First-principles data

In the lab, Ta2O5 (phase not stated) shows a thermal conductivity of 0.2 W/(m K) (thin film coating, photothermal displacement).
Task: estimate the PET-OMat-S (machine-learned potential) result for Ta2O5 in Pmmn (-1% biaxial strain in the (001) plane).
Answer: lattice thermal conductivity at 300 K, averaged over x, y and z 10.28 W m⁻¹ K⁻¹ and mean κ_lat of the monoisotopic crystal at T = 300 K 10.28 W m⁻¹ K⁻¹

Task: estimate the PET-OMAD-S+D3(BJ) (machine-learned potential) result for NiAs-type magnesium selenide in No. 194.
Answer: lattice thermal conductivity at 300 K, averaged over x, y and z 6.536 W m⁻¹ K⁻¹, phonon thermal conductivity κ_ph in the plane normal to c at 300 K 5.800 W m⁻¹ K⁻¹, lattice thermal conductivity κ_L along c at 300 K 8.009 W m⁻¹ K⁻¹ and mean κ_lat of the monoisotopic crystal at T = 300 K 6.774 W m⁻¹ K⁻¹

Task: estimate the r2SCAN result for calcium peroxide (CaO2) in No. 15.
Answer: lattice thermal conductivity at 300 K, averaged over x, y and z 11.04 W m⁻¹ K⁻¹ and mean κ_lat of the monoisotopic crystal at T = 300 K 11.17 W m⁻¹ K⁻¹

Measurements on ZrSiO4 (zircon, I41/amd) find a thermal conductivity of 5.02 W/(m K) (ceramic, 298 K), a thermal conductivity of 0.0401 W/(cm K), or 4.01 W/(m K) (single crystal, in the basal plane, 318.7 K, natural crystal with some impurity) and a thermal conductivity of 4.05 W/(m K) (single crystal, along c, 311 K, natural mineral, high vacuum apparatus).
Task: estimate the PET-OMat-S (machine-learned potential) result for reidite (ZrSiO4) in I41/a.
Answer: lattice thermal conductivity at 300 K, averaged over x, y and z 12.15 W m⁻¹ K⁻¹, phonon thermal conductivity κ_ph in the plane normal to c at 300 K 14.41 W m⁻¹ K⁻¹, lattice thermal conductivity κ_L along c at 300 K 7.648 W m⁻¹ K⁻¹ and mean κ_lat of the monoisotopic crystal at T = 300 K 12.37 W m⁻¹ K⁻¹

Task: estimate the PBEsol result for HP3-silicon disulfide.
Answer: lattice thermal conductivity at 300 K, averaged over x, y and z 10.75 W m⁻¹ K⁻¹, phonon thermal conductivity κ_ph in the plane normal to c at 300 K 9.691 W m⁻¹ K⁻¹, lattice thermal conductivity κ_L along c at 300 K 12.86 W m⁻¹ K⁻¹ and mean κ_lat of the monoisotopic crystal at T = 300 K 10.91 W m⁻¹ K⁻¹

Q: What does PET-OMAD-S (machine-learned potential) give for ZnSiBi2 in I-42d (remark: metallic, and in good metals electrons carry most of the heat; the lattice part leaves out scattering by electrons, so may be too high)?
A: The lattice thermal conductivity at 300 K, averaged over x, y and z is 6.317 W m⁻¹ K⁻¹, the phonon thermal conductivity κ_ph in the plane normal to c at 300 K is 6.403 W m⁻¹ K⁻¹, the lattice thermal conductivity κ_L along c at 300 K is 6.146 W m⁻¹ K⁻¹ and the mean κ_lat of the monoisotopic crystal at T = 300 K is 6.367 W m⁻¹ K⁻¹.

Task: estimate the PET-MAD-S 1.6 (machine-learned potential) result for VNbY2O8 in No. 119.
Answer: lattice thermal conductivity at 300 K, averaged over x, y and z 4.966 W m⁻¹ K⁻¹, phonon thermal conductivity κ_ph in the plane normal to c at 300 K 4.095 W m⁻¹ K⁻¹, lattice thermal conductivity κ_L along c at 300 K 6.709 W m⁻¹ K⁻¹ and mean κ_lat of the monoisotopic crystal at T = 300 K 4.971 W m⁻¹ K⁻¹

Measurements on FeVSb (F-43m) find a thermal conductivity of 13 W/(m K) (300 K).
Task: estimate the PBEsol result for FeVSb in No. 216.
Answer: lattice thermal conductivity at 300 K, averaged over x, y and z 25.32 W m⁻¹ K⁻¹ and mean κ_lat of the monoisotopic crystal at T = 300 K 25.57 W m⁻¹ K⁻¹

Q: What does PET-MAD-S 1.6 (machine-learned potential) give for Mg3ZnO4 in I-42m?
A: The lattice thermal conductivity at 300 K, averaged over x, y and z is 31.66 W m⁻¹ K⁻¹, the phonon thermal conductivity κ_ph in the plane normal to c at 300 K is 32.56 W m⁻¹ K⁻¹, the lattice thermal conductivity κ_L along c at 300 K is 29.86 W m⁻¹ K⁻¹ and the mean κ_lat of the monoisotopic crystal at T = 300 K is 33.93 W m⁻¹ K⁻¹.

Q: What does r2SCAN give for GaAl5P6 in P-4m2 (at 2 GPa)?
A: The lattice thermal conductivity at 300 K, averaged over x, y and z is 54.10 W m⁻¹ K⁻¹, the phonon thermal conductivity κ_ph in the plane normal to c at 300 K is 62.20 W m⁻¹ K⁻¹, the lattice thermal conductivity κ_L along c at 300 K is 37.89 W m⁻¹ K⁻¹ and the mean κ_lat of the monoisotopic crystal at T = 300 K is 54.81 W m⁻¹ K⁻¹.

Q: What does r2SCAN give for Ba4ZrSnO8 in Cmmm?
A: The lattice thermal conductivity at 300 K, averaged over x, y and z is 4.573 W m⁻¹ K⁻¹ and the mean κ_lat of the monoisotopic crystal at T = 300 K is 4.592 W m⁻¹ K⁻¹.

Task: estimate the PET-MAD-S 1.6 (machine-learned potential) result for Al2BPAs2 in No. 156 (P = 6 GPa).
Answer: lattice thermal conductivity at 300 K, averaged over x, y and z 29.84 W m⁻¹ K⁻¹, phonon thermal conductivity κ_ph in the plane normal to c at 300 K 30.99 W m⁻¹ K⁻¹, lattice thermal conductivity κ_L along c at 300 K 27.55 W m⁻¹ K⁻¹ and mean κ_lat of the monoisotopic crystal at T = 300 K 29.91 W m⁻¹ K⁻¹

Task: estimate the PET-OMat-S+D3(BJ) (machine-learned potential) result for Hf2TiSiO8 in I-4m2 (at 9 GPa).
Answer: lattice thermal conductivity at 300 K, averaged over x, y and z 4.734 W m⁻¹ K⁻¹, phonon thermal conductivity κ_ph in the plane normal to c at 300 K 4.506 W m⁻¹ K⁻¹, lattice thermal conductivity κ_L along c at 300 K 5.189 W m⁻¹ K⁻¹ and mean κ_lat of the monoisotopic crystal at T = 300 K 4.745 W m⁻¹ K⁻¹

Experimentally, unstrained ZnO (P63mc) has a thermal conductivity of 54 W/(m K) (single crystal, along c, 300 K). Experimentally, unstrained ZnO (hexagonal, P63mc) has a thermal conductivity of 54 W/(m K) (300 K, mean over crystal axes). Experimentally, unstrained ZnO (wurtzite, P63mc) has a thermal conductivity of 60 W/(m K) (in the basal plane).
Q: What does r2SCAN give for zinc oxide (ZnO) in No. 216 (under uniaxial strain of +4.5% in the [001] direction)?
A: The lattice thermal conductivity at 300 K, averaged over x, y and z is 52.96 W m⁻¹ K⁻¹, the phonon thermal conductivity κ_ph in the plane normal to c at 300 K is 52.29 W m⁻¹ K⁻¹, the lattice thermal conductivity κ_L along c at 300 K is 54.31 W m⁻¹ K⁻¹ and the mean κ_lat of the monoisotopic crystal at T = 300 K is 59.19 W m⁻¹ K⁻¹.

Q: What does PET-OMat-S (machine-learned potential) give for MgAs2 in I4122?
A: The lattice thermal conductivity at 300 K, averaged over x, y and z is 4.232 W m⁻¹ K⁻¹, the phonon thermal conductivity κ_ph in the plane normal to c at 300 K is 3.389 W m⁻¹ K⁻¹, the lattice thermal conductivity κ_L along c at 300 K is 5.917 W m⁻¹ K⁻¹ and the mean κ_lat of the monoisotopic crystal at T = 300 K is 4.260 W m⁻¹ K⁻¹.

Task: estimate the PBEsol result for CdZn2Se3 in No. 36.
Answer: lattice thermal conductivity at 300 K, averaged over x, y and z 6.595 W m⁻¹ K⁻¹ and mean κ_lat of the monoisotopic crystal at T = 300 K 6.727 W m⁻¹ K⁻¹

Q: What does PET-OMAD-S (machine-learned potential) give for AlScYN3 in No. 156 (under uniaxial strain of +1.6% in the [1-100] direction)?
A: The lattice thermal conductivity at 300 K, averaged over x, y and z is 6.678 W m⁻¹ K⁻¹, the phonon thermal conductivity κ_ph in the plane normal to c at 300 K is 7.027 W m⁻¹ K⁻¹, the lattice thermal conductivity κ_L along c at 300 K is 5.979 W m⁻¹ K⁻¹ and the mean κ_lat of the monoisotopic crystal at T = 300 K is 6.679 W m⁻¹ K⁻¹.

Task: estimate the PET-OMAD-S (machine-learned potential) result for Cd3CaF8 in No. 221.
Answer: lattice thermal conductivity at 300 K, averaged over x, y and z 2.972 W m⁻¹ K⁻¹ and mean κ_lat of the monoisotopic crystal at T = 300 K 2.977 W m⁻¹ K⁻¹

Task: estimate the PET-MAD-S 1.6 (machine-learned potential) result for ordered Hf0.5Zr0.5O2 in No. 119.
Answer: lattice thermal conductivity at 300 K, averaged over x, y and z 10.22 W m⁻¹ K⁻¹, phonon thermal conductivity κ_ph in the plane normal to c at 300 K 12.79 W m⁻¹ K⁻¹, lattice thermal conductivity κ_L along c at 300 K 5.072 W m⁻¹ K⁻¹ and mean κ_lat of the monoisotopic crystal at T = 300 K 10.27 W m⁻¹ K⁻¹

Task: estimate the PET-OMat-S (machine-learned potential) result for SnSi2 in No. 12.
Answer: lattice thermal conductivity at 300 K, averaged over x, y and z 27.94 W m⁻¹ K⁻¹ and mean κ_lat of the monoisotopic crystal at T = 300 K 30.31 W m⁻¹ K⁻¹

Q: What does r2SCAN give for ZnMg2O3 in No. 156 (P = 6 GPa)?
A: The lattice thermal conductivity at 300 K, averaged over x, y and z is 33.00 W m⁻¹ K⁻¹, the phonon thermal conductivity κ_ph in the plane normal to c at 300 K is 41.01 W m⁻¹ K⁻¹, the lattice thermal conductivity κ_L along c at 300 K is 16.99 W m⁻¹ K⁻¹ and the mean κ_lat of the monoisotopic crystal at T = 300 K is 35.66 W m⁻¹ K⁻¹.

Q: What does r2SCAN give for LiVO2 in P63/mmc?
A: The lattice thermal conductivity at 300 K, averaged over x, y and z is 52.23 W m⁻¹ K⁻¹, the phonon thermal conductivity κ_ph in the plane normal to c at 300 K is 73.04 W m⁻¹ K⁻¹, the lattice thermal conductivity κ_L along c at 300 K is 10.61 W m⁻¹ K⁻¹ and the mean κ_lat of the monoisotopic crystal at T = 300 K is 54.53 W m⁻¹ K⁻¹.

Q: What does PET-OMat-S+D3(BJ) (machine-learned potential) give for GaIn2N3 in No. 164 (under uniaxial strain of -1.5% in the [0001] direction)?
A: The lattice thermal conductivity at 300 K, averaged over x, y and z is 4.763 W m⁻¹ K⁻¹, the phonon thermal conductivity κ_ph in the plane normal to c at 300 K is 4.461 W m⁻¹ K⁻¹, the lattice thermal conductivity κ_L along c at 300 K is 5.367 W m⁻¹ K⁻¹ and the mean κ_lat of the monoisotopic crystal at T = 300 K is 4.769 W m⁻¹ K⁻¹.

Measurements on ZnSnP2 (I-42d) at ambient pressure find a thermal conductivity of 4.2 W/(m K) (polycrystal, 300 K, flash thermal diffusivity).
Q: What does r2SCAN give for zinc tin phosphide (ZnSnP2) in No. 115 (P = 4 GPa)?
A: The lattice thermal conductivity at 300 K, averaged over x, y and z is 59.07 W m⁻¹ K⁻¹, the phonon thermal conductivity κ_ph in the plane normal to c at 300 K is 61.27 W m⁻¹ K⁻¹, the lattice thermal conductivity κ_L along c at 300 K is 54.68 W m⁻¹ K⁻¹ and the mean κ_lat of the monoisotopic crystal at T = 300 K is 72.48 W m⁻¹ K⁻¹.